First-principles data

Calculations on Au2 Si2 Y1 (I4/mmm) (wavelength: 633, thickness: 10) with PBEsol, for the best-conducting or the mean polarisation (remark: above a zero of ε1 at 1.55 eV that is too damped to count) yield a first plasmon energy Ep (best-conducting or mean polarisation) of 14.94 eV. Calculations on Nd3 Rh3 Si1 (C2/m) with anisotropic Eliashberg theory in r²SCAN yield an anisotropic Migdal–Eliashberg critical temperature Tc calculated with r²SCAN of 0.3 K. Calculations on Cs2Mg3Te4 (Ibam) with DFT-HSE06 yield a calculated direct band gap of 3.40 eV. With the Bethe-Salpeter equation for an X-ray absorption spectrum (on r²SCAN's bands), we obtain for Bi1 Dy3 O3 (C2/m) (remark: at one of O's 3 sites) a Bethe–Salpeter O 1s photoabsorption cross section at the lowest-energy peak of 2.16 Mb. With DFT-HSE06, we obtain for H7 Na3 Ru1 (P4₂/mnm) a V/N of 10.8 A^3/atom. Experimentally, H7 Na3 Ru1 (P42/mnm) has a volume of 11.13 Å³/atom (diffraction). Calculations on Nb4 Ru1 (C2/m) with DFT-r2SCAN yield a net transport spin polarization along the majority-spin direction of 0.00 %, a minimum directional plasma frequency of 5.33 eV, a largest principal value of the plasma frequency tensor of 6.37 eV, a ρ0λ of 8.7 10⁻¹⁶ Ω m², a ρ × λ (best axis) of 7.3 10⁻¹⁶ Ω m² and a resistivity–mean free path product along the least favorable axis of 10.5 10⁻¹⁶ Ω m². Calculations on the (33-1) surface of Ni2GaS3 (Cc) with DFT-r2SCAN yield a specific surface energy of 0.57 J m-2. With DFT-r2SCAN, we obtain for In4 Se3 (Pnnm) a high-frequency dielectric constant ε∞ (r2SCAN) of 12.97.